In experiments on TiO2 (anatase, I41/amd), the smallest direct gap is 3.98 eV (experiment quoted from earlier work).
Q: What does GW (G₀W₀@PBE) give for TiO₂ (space group P3₂21, trigonal)?
A: The calculated minimum vertical band gap is 5.712 eV.

Q: What does vdW-DF-cx give for Li₂PbSn (space group P4/mmm, tetragonal)?
A: The incompressibility is 34 GPa.

Q: What does PBE give for an ultrathin sheet of W₂MoS₆ (in-plane ε_xx = ε_yy = -0.5%)?
A: The conduction band minimum below the vacuum level is 4.00 eV.

Task: estimate the PBEsol result for Ba₃LaAs₂ (space group Immm, orthorhombic).
Answer: cell volume per atom 33.5 Å3/atom

As measured, Si (Fd-3m) at ambient pressure has a highest zone-centre phonon of 521 cm⁻¹ (at room temperature, by Raman spectroscopy).
Task: estimate the PET-MAD-S 1.6 (machine-learned potential) result for BC8 Si (at a pressure of 1.5 GPa) (remark: without LO-TO splitting).
Answer: highest-frequency Γ mode without LO–TO splitting 466 cm^-1

Q: What does PBE+D3(BJ) give for Al₂SeS (space group P-6m2, hexagonal) (under biaxial strain of -0.75% in the (0001) plane)?
A: The lattice parameter a is 3.610 angstrom, the c-axis length is 16.09 angstrom, the ρ_calc is 3.018 g/cm3, the mean nearest-neighbour (NN) spacing is 2.374 angstrom, the shortest center-to-vertex distance in the Al coordination polyhedron is 2.329 angstrom and the longest Al–neighbour distance in the first coordination sphere is 2.571 angstrom.

Task: estimate the PBE result for CdSnTe₃ (space group R3m, rhombohedral) (ε_[1-100] = +4.5%, uniaxial).
Answer: cell volume per atom 31.4 Å3/atom

Q: What does r²SCAN give for InGaAs2 (space group P3m1) (+1.6% biaxial strain in the (0001) plane, other dimensions held)?
A: The strain energy is 6.028 meV/atom and the mean in-plane stress σ_∥ (positive = tensile) is 2.263 GPa.

Q: What does PBE give for Al₃In₅O₁₂ (space group P1, triclinic)?
A: The lattice parameter a is 5.224 angstrom, the lattice parameter b is 5.386 angstrom, the c-axis length is 7.747 angstrom, the ρ_calc is 6.454 g/cm3 and the mean nearest-neighbour (NN) spacing is 1.978 angstrom.

Task: estimate the SevenNet-l3i5 (machine-learned potential) result for SnGeSiO₆ (space group P2, monoclinic).
Answer: frequency of the lowest Γ-point optical mode (negative values denote imaginary frequencies) -96.93 cm^-1

Q: What does PBEsol give for BaCaTi₂O₆ (space group Cm, monoclinic) (cell parameters taken from BaSrTi₂O₆)?
A: The calculated energy gap is 2.26 eV.

Measurements on TiAu2 (I4/mmm) find a = 3.43, c = 8.538 Å (diffraction).
Task: estimate the PBEsol result for TiAu₂ (space group I4/mmm, tetragonal).
Answer: ρ_calc 14.89 g/cm3, mean nearest-neighbour (NN) spacing 2.788 angstrom, lattice parameter a 3.413 angstrom, c-axis length 8.457 angstrom and mean Ti-site bond distance (CN = 10) 2.797 angstrom

Task: estimate the HSE06@PBE result for beta-quartz BeF₂.
Answer: calculated energy gap 10.36 eV

Q: What does vdW-DF2 give for Pd₂Au₃Ag (space group C2/m, monoclinic)?
A: The density of electronic states g(E) within roughly 0.2 eV on either side of the Fermi level is 0.366 states/eV per atom.

Task: estimate the PET-OMat-S (machine-learned potential) result for Mn₂NiAuSb₂ (space group R3m, rhombohedral) (under biaxial strain of +0.5% in the (0001) plane).
Answer: cell volume per atom 19.9 Å3/atom

Q: What does PET-MAD-S 1.6 (machine-learned potential) give for NaAsF₄ (space group Cmmm, orthorhombic)?
A: The G_VRH is 20.48 GPa, the VRH Young's modulus is 53.97 GPa, the VRH Poisson's ratio is 0.318, the aggregate compressional wave velocity V_P is 4.733 km/s, the aggregate shear-wave velocity V_S is 2.447 km/s and the Debye temperature from elastic wave velocities is 337.8 K.

Q: What does RPBE give for PtPb3Se3Te (space group P4/mmm)?
A: The cell volume per atom is 29.6 Å3/atom.

Q: What does HSE06 give for LiCuS (space group P6₃/mmc, hexagonal) (under biaxial strain of +3% in the (0001) plane)?
A: The calculated minimum vertical band gap is 1.572 eV.

Q: What does PET-MAD-S 1.6 (machine-learned potential) give for Sc₂AlInN₄ (space group P2/m, monoclinic)?
A: The cell volume per atom is 10.9 Å3/atom.

Task: estimate the PBE+U result for Mg₃Sc (space group Pm-3m, cubic).
Answer: single-crystal elastic constant C44 42.65 GPa and VRH Poisson's ratio 0.328

Task: estimate the PBE result for WMo (space group Cmmm, orthorhombic) (ε_[001] = +1.6%, uniaxial) (remark: without LO-TO splitting).
Answer: highest-frequency Γ mode without LO–TO splitting 233 cm^-1

Q: What does LDA give for C14 TiMn₂ (under biaxial strain of -0.75% in the (0001) plane)?
A: The calculated energy gap is 0.00 eV.

Q: What does PBEsol give for B₂NP (space group R3m, rhombohedral) (remark: without LO-TO splitting)?
A: The highest-frequency Γ mode without LO–TO splitting is 991 cm^-1.

Q: What does PET-OMat-S (machine-learned potential) give for W2C (space group Pbcn)?
A: The cell volume per atom is 12.7 Å3/atom.